formula, method, result, experimental value
witherite (BaCO₃), PBE, lattice parameter along the a axis 6.578 Å; lattice parameter b 5.351 Å; lattice constant c 8.956 Å, "a = 6.436, b = 5.31, c = 8.912 Å (298 K, diffraction, on the paper's own axes)"
spherocobaltite (CoCO₃), PBE0, lattice parameter along the a axis 4.659 Å; lattice constant c 14.977 Å, "a = 4.658, c = 14.958 Å (calcite type (cobalticalcite), 299 K, X-ray diffraction)"